DFT results

| compound | symmetry | system | theory | volume [Å³ per atom] | observed |
|---|---|---|---|---|---|
| tetragonal thallium indium diselenide | I4/mcm | - | DFT (r2SCAN) | 28.8 | volume 27.90 Å³/atom (diffraction) |
| monoclinic Zr<sub>2</sub>FeSe<sub>2</sub>S<sub>2</sub> | Cm | +1% biaxial strain parallel to (001) | DFT-PBE | 21.7 | - |
| CaZnC2O6 | R-3 | - | DFT-PBEsol | 10.7 | - |
| h-boron nitride | - | - | GFN1-xTB (tight binding) | 9.2 | volume 9.04 Å³/atom (diffraction) |
| Bi3Sb | Cm | - | MACE-MPA-0 (machine-learned potential) | 35.9 | - |
| hexagonal ZrRuC | P-62m | -1.2% biaxial strain parallel to (11-20) | BLYP | 13.2 | - |
| TaNbCN | P4/mmm | +1.5% uniaxial strain along [001] | DFT (r2SCAN) | 11.0 | - |
| orthorhombic ZnBi | Pbca | +3% biaxial strain parallel to (001) | PET-MAD-S 1.6 (machine-learned potential) | 27.8 | unstrained ZnBi (P63mc): volume 33.44 Å³/atom (diffraction) |